{"compound": "Cd₃Se₂Te (11-20) surface", "space_group": "P3m1", "system": "6.6 Å thick layer", "method": "HSEsol", "calculated smallest direct gap [eV]": 2.252}
{"compound": "Ga4C3", "space_group": "R-3m", "system": "(11-20) surface, 8.4 Å film", "method": "GGA-PBE", "calculated smallest direct gap [eV]": 0.690}
{"compound": "HfZrS₂Se₂", "space_group": "Cm", "system": "sheet, 2 monolayers", "method": "HSE06@PBE", "calculated smallest direct gap [eV]": 1.583}
{"compound": "α-quartz silicon(IV) oxide (0001) surface", "space_group": "P3₂21", "system": "7.4 Å thick layer", "method": "GGA-PBE", "calculated smallest direct gap [eV]": 3.594, "experimental value": "bulk SiO2 (P42/mnm): optical gap = 8.75 eV (single crystal, 290 K, optical absorption threshold)"}
{"compound": "gallium sesquioxide (Ga₂O₃)", "system": "(100) film, approximately 12 Å thick", "method": "HSE06@PBE", "calculated smallest direct gap [eV]": 4.194}
{"compound": "NaCl-type magnesium telluride (001) surface", "system": "17.9 Å thick layer", "method": "HSEsol", "calculated smallest direct gap [eV]": 1.424, "experimental value": "bulk MgTe (F-43m): band gap = 3.5 eV (quoted in the Experimental column of Table 1)"}
{"compound": "GaAl₂AsSb₂ (100) surface", "space_group": "Imm2", "system": "4.2 Å thick layer", "method": "GGA-PBEsol", "calculated smallest direct gap [eV]": 1.548}
{"compound": "Cd₃SeTe₂ (11-20) surface", "space_group": "P3m1", "system": "6.9 Å thick layer", "method": "GGA-PBE", "calculated smallest direct gap [eV]": 1.417}
{"compound": "lanthanum orthotantalate (LaTaO₄)", "space_group": "C2/c", "system": "(010) slab, 5.7 Å thick layer", "method": "PBE0@PBE", "remark": "doubtful", "calculated smallest direct gap [eV]": 7.562}
{"compound": "hafnium(IV) oxide (HfO₂)", "space_group": "Pbca", "system": "(001) slab, 10.1 Å thick layer", "method": "HSE06@PBE", "calculated smallest direct gap [eV]": 5.184, "experimental value": "bulk HfO2 (monoclinic, P21/c): smallest direct gap = 5.61 eV (powder, 300 K, diffuse reflectance)"}
{"compound": "scandium monophosphide (ScP)", "space_group": "P6₃/mmc", "system": "(11-20) slab, 3.7 Å thick layer", "method": "GGA-PBE", "calculated smallest direct gap [eV]": 1.041, "experimental value": "bulk ScP (Fm-3m): band gap = 1.1 eV"}
{"compound": "lithium alanate (LiAlH₄)", "space_group": "P-43m", "system": "(110) slab, 14.2 Å thick layer", "method": "HSE", "calculated smallest direct gap [eV]": 5.154}
{"compound": "Si2GeSn", "space_group": "R3m", "system": "(11-20) surface, 8.2 Å film, hydrogen-capped", "method": "GGA-PBE", "calculated smallest direct gap [eV]": 1.134}
{"compound": "ordered Mg₀.₅Cd₀.₅Te (11-20) surface", "space_group": "R3m", "system": "7.0 Å thick layer", "method": "HSE", "calculated smallest direct gap [eV]": 2.624}
{"compound": "ordered W₀.₅Mo₀.₅Se₂", "space_group": "Pmma", "method": "HSE06@PBE", "calculated smallest direct gap [eV]": 1.474, "experimental value": "W0.5Mo0.5Se2 (alloy, P63/mmc): smallest direct gap = 1.56 eV (optical absorption at room temperature)"}
{"compound": "pseudobrookite magnesium dititanate (001) surface", "system": "10.1 Å thick layer", "method": "GGA-PBE", "calculated smallest direct gap [eV]": 2.621, "experimental value": "bulk MgTi2O5 (pseudobrookite, Cmcm): band gap = 3.4 eV"}
{"compound": "FeTeS", "space_group": "Pmn2₁", "method": "AM05", "calculated smallest direct gap [eV]": 0.327}
{"compound": "Pb₄S₂SeTe", "space_group": "C2/m", "method": "r²SCAN", "calculated smallest direct gap [eV]": 0.813}
{"compound": "indium mononitride (InN)", "system": "(11-20) film, ~7 Å thick, outermost In replaced by Sc", "method": "r²SCAN", "calculated smallest direct gap [eV]": 1.766}
{"compound": "HgZnTe2", "space_group": "R3m", "system": "(11-20) surface, 6.7 Å film", "method": "WC", "calculated smallest direct gap [eV]": 1.137}
{"compound": "Bi2Sb2S3Te3", "space_group": "C2/m", "system": "sheet, 1 layer", "method": "HSE06@PBE", "calculated smallest direct gap [eV]": 1.679}
{"compound": "elemental silicon-I (110) surface", "system": "H-terminated 5.8 Å slab", "method": "revTPSS", "calculated smallest direct gap [eV]": 1.506, "experimental value": "bulk Si (Fd-3m): smallest direct gap = 3.4 eV (300 K)"}
{"compound": "BiSb", "space_group": "R3m", "method": "revPBE", "remark": "doubtful: the gap is so narrow that the bands may be crossed or inverted", "calculated smallest direct gap [eV]": 0.393}
{"compound": "K₂Sb₂HfS₆", "space_group": "P-3", "method": "GGA-PBEsol", "calculated smallest direct gap [eV]": 1.795}